DFT results

1. Zn₃Ta₂O₈ (space group C2/c, monoclinic): PBE0 theoretical largest Eg near the Fermi energy 6.158 eV, theoretical HOMO-LUMO gap 6.158 eV [experimental value: band gap 4.5 eV (powder, UV-Vis diffuse reflectance)]
2. MnAuO3 (space group P21/m), neutral H interstitial, 30-atom cell: r²SCAN (remark: not the ground state) theoretical largest Eg near the Fermi energy 0.350 eV, theoretical HOMO-LUMO gap 0.024 eV
3. CdZnSeTe (space group R3m, rhombohedral), neutral interstitial Cd, 28-atom supercell: HSE06 theoretical largest Eg near the Fermi energy 1.242 eV, theoretical HOMO-LUMO gap 1.242 eV
4. Na₂NiO₂ (space group Cmc2₁, orthorhombic): r²SCAN theoretical largest Eg near the Fermi energy 1.472 eV, theoretical HOMO-LUMO gap 1.472 eV
5. PbN₃Cl (space group P2₁/m, monoclinic): PBEsol theoretical largest Eg near the Fermi energy 2.786 eV, theoretical HOMO-LUMO gap 2.786 eV
6. Ba₂LaRuO₆ (space group R-3, rhombohedral): HSE06 (remark: not the ground state) theoretical largest Eg near the Fermi energy 2.236 eV, theoretical HOMO-LUMO gap 2.236 eV, maximum site-projected spin moment 1.888 Bohr magnetons [experimental value: Ba2LaRuO6 (P-1): ordered moment 1.96 μB (powder, for Ru, neutron diffraction)]
7. scheelite-type strontium molybdate(VI): mBJ theoretical largest Eg near the Fermi energy 4.375 eV, theoretical HOMO-LUMO gap 4.375 eV
8. La₂TeH₄ (space group R-3m, rhombohedral): HSE06 theoretical largest Eg near the Fermi energy 2.582 eV, theoretical HOMO-LUMO gap 2.582 eV
9. CuHgInTe₃ (space group Cm, monoclinic): HISS theoretical largest Eg near the Fermi energy 0.862 eV, theoretical HOMO-LUMO gap 0.862 eV
10. Cs₂HfBrI₅ (space group I4mm, tetragonal): HSE06 theoretical largest Eg near the Fermi energy 3.097 eV, theoretical HOMO-LUMO gap 3.097 eV
11. yttrium monoaluminate perovskite, H dopant on an O site (5-fold site), 8.33% H doping: GW (G0W0 from r2SCAN) theoretical largest Eg near the Fermi energy 4.400 eV, theoretical HOMO-LUMO gap 1.865 eV
12. Sr2LuNbO6 (space group P21/c), neutral Sr vacancy, 40-atom cell: DD-RSH-CAM theoretical largest Eg near the Fermi energy 3.681 eV, theoretical HOMO-LUMO gap 1.828 eV, net μ_spin per cell 2 Bohr magnetons, maximum site-projected spin moment 0.717 Bohr magnetons
13. Ba₂VO₄ (space group P2₁/c, monoclinic), Br dopant on an O site (site 4 of 4), 1 in every 16 substituted: HSE06 theoretical largest Eg near the Fermi energy 2.455 eV, theoretical HOMO-LUMO gap 2.455 eV, net μ_spin per cell 5 Bohr magnetons
14. In₆Ga₂PtO₈ (space group Fm-3m, cubic), Al dopant on a Ga site, 1 in every 4 substituted: PBEsol theoretical largest Eg near the Fermi energy 0.720 eV, theoretical HOMO-LUMO gap 0.720 eV
15. LiFeTi2O6 (space group R3), neutral O vacancy (site 1 of 2), 40-atom cell: DD-r2SCANH (remark: not the ground state; doubtful) theoretical largest Eg near the Fermi energy 1.320 eV
16. Cs₂Y₂S₃Te (space group P3m1, trigonal): HSE06 theoretical largest Eg near the Fermi energy 1.708 eV, theoretical HOMO-LUMO gap 1.708 eV
17. Hf₃Zr₂S₉Se (space group P3m1, trigonal), P dopant on a S site (site 7 of 9), 1 in every 27 substituted: SCAN+rVV10 theoretical largest Eg near the Fermi energy 0.425 eV, theoretical HOMO-LUMO gap 0.000 eV
18. MgCd₂S₃ (space group Immm, orthorhombic), Se dopant on a S site (site 2 of 2), 1 in every 15 substituted: HSE06 theoretical largest Eg near the Fermi energy 1.505 eV, theoretical HOMO-LUMO gap 1.505 eV
19. β-indium(II) selenide, Lu dopant on an In site, 1 in every 16 substituted: HSE06+D3(BJ) theoretical largest Eg near the Fermi energy 1.062 eV, theoretical HOMO-LUMO gap 1.062 eV [experimental value: undoped InSe (P63/mmc): band gap 1.27 eV (300 K, optical absorption)]
20. Ti3SiO8 (space group Cm): r2SCAN+rVV10 theoretical largest Eg near the Fermi energy 3.113 eV, theoretical HOMO-LUMO gap 3.113 eV
21. CsClF2 (space group Pnnm): PBEsol+D3(BJ) theoretical largest Eg near the Fermi energy 3.657 eV, theoretical HOMO-LUMO gap 3.657 eV
22. Mg5Zn3O8 (space group I4/mmm), Cd substituting for Mg (site 2 of 2), 1 in 10: r2SCAN+D3(BJ)-ATM theoretical largest Eg near the Fermi energy 2.094 eV, theoretical HOMO-LUMO gap 2.094 eV
23. triclinic CaGe₂O₅, Cr dopant on a Ca site, 1 in every 4 substituted: HSE06 (remark: doubtful) theoretical largest Eg near the Fermi energy 2.426 eV
24. Rb2TeO4 (space group I4/mmm), neutral H interstitial, 35-atom cell: MS-B86bl theoretical largest Eg near the Fermi energy 1.295 eV, theoretical HOMO-LUMO gap 0.000 eV